Pb$_{2}$CGe (space group R3m, No. 160), [0001] axis strained uniaxially by +0.75% / PBEsol / volume per atom 24.7 Å³ per atom
CuC$_{2}$N$_{3}$ (space group Cmcm, No. 63) / PBEsol+D3(BJ) / volume per atom 11.7 Å³ per atom
Al4SnSiTe2 (space group I-4), -1% biaxial strain in the (001) plane / PBEsol / volume per atom 27.7 Å³ per atom
CO$_{2}$ (space group Pa$\bar{3}$, No. 205), P = 8 GPa / SevenNet-l3i5+D3(BJ) (machine-learned potential) / volume per atom 10.0 Å³ per atom [measured: CO2 (Pa-3) at ambient pressure: volume = 14.82 Å³/atom (150 K, diffraction)]
Ga$_{4}$CoIrSc$_{2}$ (space group Amm2, No. 38), +1% (001) biaxial strain / PBEsol / volume per atom 16.0 Å³ per atom
Al$_{2}$NbZr$_{3}$C$_{2}$ (space group P3m1, No. 156), +1% (0001) biaxial strain / BEEF-vdW / volume per atom 16.8 Å³ per atom
C15 Ni$_{2}$Sc, P = 5 GPa / r2SCAN / volume per atom 13.0 Å³ per atom [measured: Ni2Sc (Fd-3m) at ambient pressure: volume = 13.84 Å³/atom (diffraction)]
LiNa$_{2}$SbSe$_{4}$ (space group I$\bar{4}$, No. 82) / PBEsol / volume per atom 26.6 Å³ per atom
ZrHf$_{4}$SSe$_{9}$ (space group Cm, No. 8) / HSE06+D3 / volume per atom 25.4 Å³ per atom
Zn$_{3}$Hg$_{3}$Se$_{4}$Te$_{2}$ (space group P3m1, No. 156) / SOGGA / volume per atom 27.0 Å³ per atom
Zr$_{3}$CO (space group R$\bar{3}$, No. 148) / r2SCAN / volume per atom 14.9 Å³ per atom
GaMn$_{4}$Ge$_{3}$ (space group R3, No. 146), +1.2% (10$\bar{1}$0) biaxial strain / PBEsol / volume per atom 13.0 Å³ per atom
CoMn$_{2}$Si (space group F$\bar{4}$3m, No. 216) / r2SCAN / volume per atom 12.3 Å³ per atom
AlLaTeSe (space group Pm, No. 6), [010] axis strained uniaxially by -2.25% / PET-MAD-S 1.6+D3(BJ) (machine-learned potential) / volume per atom 27.2 Å³ per atom
NbMg$_{2}$O$_{3}$ (space group C2/m, No. 12) / r2SCAN / volume per atom 9.9 Å³ per atom
MoReS4 (space group P-3m1) / r2SCAN+D3(BJ) / volume per atom 17.8 Å³ per atom
C$_{6}$H$_{4}$BrNO (space group P2$_{1}$, No. 4), P = 8 GPa / r2SCAN+D3(BJ) / volume per atom 8.8 Å³ per atom [measured: C6H4BrNO (P21) at ambient pressure: volume = 11.84 Å³/atom (100 K, diffraction)]
BiS2 (space group C2/m), at 2 GPa / r2SCAN / volume per atom 23.5 Å³ per atom
CH$_{4}$N$_{2}$S (space group P2$_{1}$2$_{1}$2, No. 18), P = 0.5 GPa / rVV10 / volume per atom 10.3 Å³ per atom
RaMnTeO6 (space group P312), at 6 GPa / PBEsol / volume per atom 14.2 Å³ per atom
oP10-FeB$_{4}$ / MACE-MPA-0 (machine-learned potential) / volume per atom 7.0 Å³ per atom [measured: volume = 7.28 Å³/atom (diffraction)]
TiMoCo3Pt3 (space group P-4m2), -0.75% biaxial strain in the (001) plane / EAM (force field) / volume per atom 13.8 Å³ per atom
ReMoP2 (space group P63/mmc) / HSE06 / volume per atom 14.0 Å³ per atom
PtSn$_{2}$S$_{6}$ (space group P$\bar{3}$m1, No. 164) / rev-vdW-DF2 / volume per atom 21.4 Å³ per atom
U3Si (space group Pm-3m) / PET-OMat-S (machine-learned potential) / volume per atom 19.2 Å³ per atom [measured: volume = 20.52 Å³/atom (diffraction)]
CuAu-ordered InCuS$_{2}$, +0.8% (001) biaxial strain / PBEsol / volume per atom 20.9 Å³ per atom [measured: unstrained InCuS2 (I-42d): volume = 21.22 Å³/atom (diffraction)]
GaIn$_{2}$La$_{3}$ (space group P$\bar{3}$m1, No. 164), +0.8% (11$\bar{2}$0) biaxial strain / HSE06 / volume per atom 29.9 Å³ per atom
PbMg2Se2Te (space group Immm), +1.5% uniaxial strain along [001] / r2SCAN / volume per atom 26.1 Å³ per atom
Ge$_{10}$SiC (space group Cm, No. 8), P = 1 GPa / GFN1-xTB (tight binding) / volume per atom 21.8 Å³ per atom
InNi$_{4}$Pt (space group P$\bar{6}$m2, No. 187) / SevenNet-l3i5 (machine-learned potential) / volume per atom 13.2 Å³ per atom
C$_{13}$H$_{9}$NSe (space group P2$_{1}$2$_{1}$2$_{1}$, No. 19), P = 4 GPa / MACE-MPA-0+D3(BJ) (machine-learned potential) / volume per atom 9.2 Å³ per atom [measured: C13H9NSe (P212121) at ambient pressure: volume = 10.91 Å³/atom (163 K, diffraction)]
BaF2 (space group P63/mmc), at 16 GPa / PBEsol / volume per atom 13.8 Å³ per atom [measured: BaF2 (Fm-3m) at ambient pressure: volume = 19.86 Å³/atom (diffraction)]